Calculated properties

As measured, ZrAl3 (I4/mmm) has a volume of 17.28 Å³/atom (diffraction). DFT (r2SCAN) gives tetragonal ZrAl3 an atomic volume of 17.2 Å³/atom.
As measured, BN (F-43m) has a C44 of 480 GPa (cubic). vdW-DF-cx gives zinc-blende BN an elastic stiffness constant C33 of 776 GPa, an elastic stiffness constant C44 of 447 GPa and an elastic stiffness constant C66 of 447 GPa.
When CeB4 (P4/mbm) is measured, a = 7.205, c = 4.09 Å (UB4 type, X-ray diffraction). PBE0 predicts that CeB4 [P4/mbm] has a length of lattice vector a of 7.125 Å and a lattice constant c of 4.024 Å.
As measured, CeCu2Si2 (I4/mmm) has an ordered moment of 0.1 μB (ThCr2Si2 type, for Ce, A-type, slight Si excess, spin-density wave, approximate). DFT (LDA) gives CeCu2Si2 [I4/mmm] a spin moment per Ce atom of 0.00 Bohr magnetons.
LAK predicts that orthorhombic CuTe has a longitudinal elastic wave velocity of 2.39 km s⁻¹, a transverse speed of sound of 1.25 km s⁻¹ and a θD of 133 K.
PBE0 predicts that CdCl2-type CoCl2 has a total (electronic + ionic) dielectric constant of 4.8.
Experiment gives Bi2Te3 (R-3m) a smallest direct gap of 0.18 eV. G0W0@r2SCAN predicts that rhombohedral Bi2Te3 (on the r2SCAN+rVV10 structure) has a calculated direct band gap of 0.88 eV.
hybrid DFT (HSE06) predicts that Ni31Si12 [P321] has a spin moment per Ni atom of 0.00 Bohr magnetons.
Experiment gives CsInTe2 (I4/mcm) a band gap of 2.16 eV. CAM-B3LYP predicts that CsInTe2 [C2/c] (on the r2SCAN+rVV10 structure) has a calculated Eg of 4.75 eV.
When IrSi (Pnma) is measured, the formation enthalpy is -133.89 kJ/mol. MACE-MPA-0 (a learned potential that was trained on PBE), at its own relaxed structure and not DFT's gives MnP-type IrSi [Pnma] a formation energy of -0.71 eV atom⁻¹.
In the lab, PbO (P4/nmm) shows a refractive index of 2.66 (litharge, at 589 nm, single value) and a size of the birefringence of 0.13 (litharge, at 671 nm, ordinary minus extraordinary index, Li light). DFT (r2SCAN) gives PbO [P4/nmm] (on the r2SCAN+rVV10 structure) (remark: of the electrons alone, at long wavelengths) a refraction index of 2.46 and a Δn of 0.112.
Experimentally, RbMnF3 (Pm-3m) has a = 4.24 Å. HSE06+D3 predicts that perovskite RbMnF3 [Pm-3m] has a length of lattice vector a of 4.221 Å.
DFT (r2SCAN) predicts that η-TiNi3 [P6_3/mmc] has a compression modulus of 214 GPa.
Experimentally, KF (Fm-3m) has a volume of 19.11 Å³/atom (diffraction). PET-OMat (a learned potential that was trained on PBE), at its own relaxed structure and not DFT's predicts that KF [Fm-3m] has an atomic volume of 19.9 Å³/atom.
revPBE predicts that Ag2Mo2O7 [P-1] (remark: it relaxed far from the starting structure; of the electrons alone, at long wavelengths) has a refraction index of 1.61 and a Δn of 0.272.
As measured, CoF2 (P42/mnm) has a volume of 11.68 Å³/atom (diffraction). r2SCAN+D3 gives CoF2 [P42/mnm] (remark: D3 may have made this false) an atomic volume of 11.5 Å³/atom.
Experimentally, V2O3 (R-3c) has a shear modulus of 81.2 GPa (α-Al2O3 type (trigonal), single crystal, 298 K, Hill average, ultrasonic pulse), a Poisson's ratio of 0.294 (α-Al2O3 type (trigonal), single crystal, 298 K, Hill average, ultrasonic pulse), a C11 of 216 GPa (trigonal, single crystal, 293 K, ultrasonic), a C12 of 71 GPa (trigonal, single crystal, 293 K, ultrasonic) and a C13 of 148 GPa (trigonal, single crystal, 293 K, ultrasonic). revPBE predicts that corundum-type V2O3 [R-3c] has a modulus of elasticity in shear (isotropic) of 93.6 GPa, an isotropic Young's modulus of 242 GPa, an aggregate Poisson's ratio of 0.293, an elastic stiffness constant C11 of 287 GPa, an elastic stiffness constant C12 of 124 GPa and an elastic stiffness constant C13 of 154 GPa.
Experiment gives LiCl (Fm-3m) a shear modulus of 19.23 GPa (rock salt, 295 K, Hill average of single-crystal constants, ultrasonic pulse), a Young's modulus of 47.97 GPa (NaCl structure, polycrystal, 298 K, Voigt-Reuss-Hill average of single-crystal constants, from single-crystal elastic constants), a Poisson's ratio of 0.248 (rock salt, 295 K, Hill average of measured single-crystal constants, ultrasonic pulse), a C11 of 49.4 GPa (single crystal, 300 K) and a C12 of 22.8 GPa (single crystal, 300 K). revPBE+D3 predicts that rock-salt LiCl [Fm-3m] has a modulus of elasticity in shear (isotropic) of 28.5 GPa, an isotropic Young's modulus of 68.6 GPa, an aggregate Poisson's ratio of 0.201, an elastic stiffness constant C11 of 75.3 GPa, an elastic stiffness constant C12 of 19.8 GPa and an elastic stiffness constant C13 of 19.8 GPa.
Measurements on InAs (F-43m) find a highest zone-centre phonon of 218.7 cm⁻¹ (zinc blende, 300 K, micro-Raman backscattering). DFT-PBE predicts that zinc-blende InAs (remark: without LO-TO splitting) has a highest optical phonon frequency at Γ of 199 cm⁻¹.
Experimentally, FeOCl (Pmmn) has a formation enthalpy of -97.65 kcal/mol (298 K). r2SCAN0 gives FeOCl [Pmmn] a formation energy of -1.75 eV atom⁻¹.
In the lab, BiNbO4 (Pnna) shows a band gap of 3.08 eV (powder, diffuse reflectance). r2SCAN0 gives orthorhombic BiNbO4 a calculated Eg of 5.42 eV.
r2SCAN+D4 gives CrB-type YSi an atomic volume of 21.6 Å³/atom.
In experiments on Mg2Sn (Fm-3m), the shear modulus is 34.2 GPa (Voigt average from measured stiffnesses), the C11 is 82.4 GPa and the C12 is 20.8 GPa (sound velocities). AM05 gives cubic Mg2Sn a modulus of elasticity in shear (isotropic) of 29.6 GPa, an isotropic Young's modulus of 72.1 GPa, an aggregate Poisson's ratio of 0.220, an elastic stiffness constant C11 of 76.4 GPa, an elastic stiffness constant C12 of 26.3 GPa and an elastic stiffness constant C13 of 26.3 GPa.
hybrid DFT (HSE06) predicts that LaRh [Cmcm] has a length of lattice vector a of 3.968 Å, a b-axis length of 11.344 Å and a lattice constant c of 4.181 Å.
AFQMC gives K2Mg(CO3)2 [R-3m] (on the r2SCAN structure) (remark: in a supercell of 11 atoms, carried to the infinite crystal by the RPA) an atomic volume of 11.9 Å³/atom.
Experiment gives Bi12GeO20 (I23) a band gap of 3.2 eV (single crystal). CAM-B3LYP predicts that Bi12GeO20 [I23] (on the r2SCAN structure) has a calculated Eg of 6.45 eV.
In the lab, SrCd2Sb2 (P-3m1) shows a = 4.709, c = 7.822 Å (diffraction). rVV10 gives SrCd2Sb2 [P-3m1] a length of lattice vector a of 4.817 Å and a lattice constant c of 7.883 Å.
vdW-DF-cx predicts that CsGeB3O7 [Pna2_1] has a formation energy of -2.31 eV atom⁻¹.
In the lab, Bi3O4Cl (C2/c) shows a band gap of 3.16 eV (powder, optical absorption edge). DFT-PBE gives Bi3O4Cl [C2/c] a calculated Eg of 2.45 eV.
As measured, C (Fd-3m) has a = 3.57 Å (diamond, natural diamond). r2SCAN+D4 predicts that C [Fd-3m] has a length of lattice vector a of 3.555 Å.
HSE06+D3 predicts that calcite-type FeBO3 (remark: D3 may have made this false; the highest polar mode's) has a zone-center TO phonon frequency of 1240 cm⁻¹.
HSEsol predicts that Heusler Ni2TiGa [Fm-3m] has a magnetic moment of 0.17 Bohr magnetons per atom.